First-principles data

Within TASK, the (11-20) face of RbCdIrCl6 (P312) (9.8 Å film) is found to have a calculated minimum direct energy gap of 1.669 eV.

A 2D sheet of MgAu2F8 (C2/m) (1 layer) was studied in HSE06+D3, where its calculated minimum direct energy gap equals 4.161 eV.

The (11-20) face of CaZnSbH (R3m) (8.6 Å film) was studied in r2SCAN, where its calculated minimum direct energy gap equals 1.517 eV.

In the lab, bulk LaCoO3 (R-3c) shows a band gap of 0.3 eV. The (100) face of LaCoO3 (Pnma) (5.3 Å film) was studied in HSE06, where its calculated minimum direct energy gap equals 2.716 eV.

Measurements on bulk CdSnO3 (Pnma) find a band gap of 3.0 eV (powder). The (100) face of perovskite CdSnO3 (11.2 Å film) was studied in HSEsol, where its calculated minimum direct energy gap equals 2.433 eV.

Mg2Al2Se5 (P-3m1) was studied in GW (G0W0 from PBEsol), where its calculated minimum direct energy gap equals 2.523 eV.

Within HSE06+D3(BJ), a 2D sheet of Te2SeO7 (Pmn2_1) (2 layers) is found to have a calculated minimum direct energy gap of 4.758 eV and a hole effective mass (harmonic mean over directions) of 1.280 m_0.

Within HSE06, the (110) face of Ti2Pt2InBi (I-42d) (4.4 Å film) is found to have a calculated minimum direct energy gap of 0.327 eV.

HfS2Br2 (C2/m) was studied in HSE12, where its calculated minimum direct energy gap equals 2.941 eV and its hole effective mass (harmonic mean over directions) equals 2.572 m_0.

Within HSE06, the (010) face of InGa3PAs3 (P1) (8.1 Å film) is found to have a calculated minimum direct energy gap of 1.970 eV.

Within HSEsol, the (100) face of Cd4HgS3Se2 (Imm2) (8.4 Å film) is found to have a calculated minimum direct energy gap of 2.136 eV.

Within HSE06, PtSnTe (Pca2_1) is found to have a calculated minimum direct energy gap of 0.384 eV.

Within HISS+SOC, the (11-20) surface of BaNiF6 (R-3m) (11.0 Å film) is found to have a calculated minimum direct energy gap of 4.726 eV.

A (11-20) slab of RbNaTlBi (about 11 Å thick (on the ordered crystal's own axes), with In for the outermost Na) was studied in TM, where its calculated minimum direct energy gap equals 0.427 eV.

Within optB88-vdW, the (010) face of Ga3PAs2 (Cmc2_1) (10.2 Å film) is found to have a calculated minimum direct energy gap of 1.093 eV.

The (100) face of MgCd2Hg2Se5 (I-4m2) (4.3 Å film) was studied in HSE06, where its calculated minimum direct energy gap equals 2.277 eV.